Simulation summary

Compound	Symmetry	Case	measured	Method	Remark	Result
Ni5Pt4Fe2Mn	#25	under uniaxial strain of +1.5% in the [100] direction	-	GGA-PBEsol	-	lattice parameter along the a axis 3.719 angstrom; lattice parameter b 3.664 angstrom; c 11.00 angstrom; density ρ 13.75 g/cc; mean nearest-neighbour distance 2.537 angstrom; shortest Ni–neighbor distance in the first coordination shell 2.428 angstrom
tetragonal germanium dioxide	-	-	volume = 9.20 Å³/atom (diffraction)	rigid-ion Morse (force field)	-	mean atomic volume 9.4 A^3/atom
Al2GaSb3	#9	-	-	GGA-PBEsol	-	mean atomic volume 29.1 A^3/atom
Pd4GeSi	Pmmn	-	-	r²SCAN	-	electronic DOS in a window of about ±0.4 eV centered on the Fermi energy 0.423 states/eV per atom
Ca3SiO	#74	-	Ca3SiO (Pnma): volume = 20.98 Å³/atom (diffraction)	MACE-MPA-0 (machine-learned potential)	-	mean atomic volume 21.5 A^3/atom
ordered TiVSi1.5Ge0.5	#25	-	-	GGA-PBEsol	-	electronic DOS in a window of about ±0.2 eV centered on the Fermi energy 0.647 states/eV per atom
YTaO4	P-4m2	-	YTaO4 (phase not stated): optical gap = 5.1 eV (undoped, absorption and luminescence spectra)	HSE	-	calculated energy gap 3.88 eV
KLaSn2O6	P4/mmm	-	-	SevenNet-0 (machine-learned potential)	-	arithmetic mean of the Voigt and Reuss shear moduli 73.86 GPa; Hill-averaged Young's modulus 188.1 GPa; elastic tensor component C11 245.0 GPa; elastic tensor component C12 74.57 GPa; elastic tensor component C13 87.37 GPa; elastic tensor component C33 256.5 GPa
Pb2HfTiO6	Fm-3m	+0.75% biaxial strain in the (001) plane	-	PBE+U	-	calculated energy gap 2.43 eV
LiIn3As2Se2	P-4m2	-	-	GGA-PBEsol	without LO-TO splitting	highest-frequency Γ mode without LO–TO splitting 353 1/cm
ordered Hf0.5Zr0.5GeO4	#82	+1.6% (001) biaxial strain, out-of-plane dimension fixed	-	MACE-MPA-0+D3(BJ) (machine-learned potential)	-	strain energy E_s 8.991 meV atom⁻¹; half-trace of the in-plane stress tensor (compression negative) 8.237 GPa
GeSc2SeTe3	-	sheet, +0.5% biaxial strain in its plane	-	GGA-PBE	-	calculated energy gap 0.00 eV
V2CN	#123	at the lattice parameters of Ti2CN	-	r²SCAN	doubtful	electronic DOS in a window of about ±0.2 eV centered on the Fermi energy 0.893 states/eV per atom; mean Fermi velocity ⟨v_F⟩ 2.932 10⁵ m/s; spin polarisation near the Fermi level 22.78 %; largest atomic spin magnetic moment 1.157 Bohr magnetons
Sn3Zn2O8	#186	-3% (0001) biaxial strain, out-of-plane dimension fixed	-	GGA-PBEsol	-	CBM effective mass 0.24 m_0
WSTe	#186	-	-	PBE+D3(BJ)	-	mean atomic volume 20.4 A^3/atom
AgAu	#166	initial structure: R-3m	-	EAM (force field)	-	mean atomic volume 17.0 A^3/atom
Ge2Y2Te5	#164	-	-	DFT-LDA	-	CBM effective mass 0.17 m_0
Pt2AgNi	#166	-	-	MACE-MPA-0 (machine-learned potential)	without LO-TO splitting	highest-frequency Γ mode without LO–TO splitting 235 1/cm
Ba2BiNbO6	P4/mmm	-	-	optB86b-vdW	-	electronic DOS in a window of about ±0.2 eV centered on the Fermi energy 0.119 states/eV per atom
ordered CdS0.5Se0.5	#160	-	-	HSE06@PBE	-	calculated energy gap 1.52 eV
AlBNSb	P3m1	at 5 GPa	-	PET-OMat-S (machine-learned potential)	-	mean atomic volume 14.2 A^3/atom
CoFe7	#229	-1.2% equibiaxial strain in (001)	-	GGA-PBEsol	-	density ρ 8.643 g/cc; mean nearest-neighbour distance 2.412 angstrom; shortest Co–neighbor distance in the first coordination shell 2.412 angstrom; maximum distance from Co to its first-shell neighbors 2.412 angstrom; ε_⊥ (normal to the (001) plane) 1.264 %
PbCsClI2	#47	-	-	GGA-PBEsol	-	S-wave velocity of the polycrystalline material 1.102 km/s; Debye temperature from elastic constants 106.0 K
ZnNiSc	#63	-	-	PET-OMat-S (machine-learned potential)	-	mean atomic volume 15.6 A^3/atom